Computed values

CHGNet 0.3.0 (machine-learned potential) run on B1 indium mononitride finished: volume = 13.2 Å³ per atom; vs experiment: InN (P63mc): volume 15.39 Å³/atom (diffraction)
PET-MAD-S 1.6 (machine-learned potential) run on Ag3Au [P6_3/mmc] finished: volume = 17.6 Å³ per atom
SevenNet-0 (machine-learned potential) run on AlAu2Sn [P-6m2] (remark: doubtful: it relaxed to a cell whose proportions differ from the given one's by over 8%) finished: volume = 21.3 Å³ per atom
PBE run on Ba4HfO12PbZr2 [I4/mmm] finished: volume = 15.3 Å³ per atom
PET-OMat-S (machine-learned potential) run on AlIn3N4 [P-43m] finished: volume = 14.5 Å³ per atom
MACE-MPA-0+D3(BJ) (machine-learned potential) run on SnSiC2 [P-4m2] finished: volume = 13.0 Å³ per atom
MACE-MPA-0+D3(BJ) (machine-learned potential) run on Na2NbO6Ta [R3] finished: volume = 13.0 Å³ per atom
PET-OMat-S (machine-learned potential) run on S3SeSn4 [Pm-3m] finished: volume = 25.7 Å³ per atom
PBEsol run on Al3Hg2InTe8 [C2] finished: volume = 32.4 Å³ per atom
MACE-MPA-0+D3(BJ) (machine-learned potential) run on Bi4SSeTe4 [C2/m] finished: volume = 31.5 Å³ per atom
PET-MAD-S 1.6 (machine-learned potential) run on As2BeGe [P3m1] finished: volume = 20.1 Å³ per atom
PBEsol run on Pb6SeTe5 [P-3m1] finished: volume = 32.5 Å³ per atom
MACE-MPA-0 (machine-learned potential) run on Co3Ge4Pd [C2/m] finished: volume = 13.9 Å³ per atom
LDA run on CoIr2Si6 [Immm] finished: volume = 14.1 Å³ per atom
SevenNet-0+D3(BJ) (machine-learned potential) run on Rb2NiO2 [I4/mmm] finished: volume = 22.5 Å³ per atom; vs experiment: volume 22.82 Å³/atom (diffraction)
PBEsol run on As2CdRbY [Cmc2_1] finished: volume = 26.6 Å³ per atom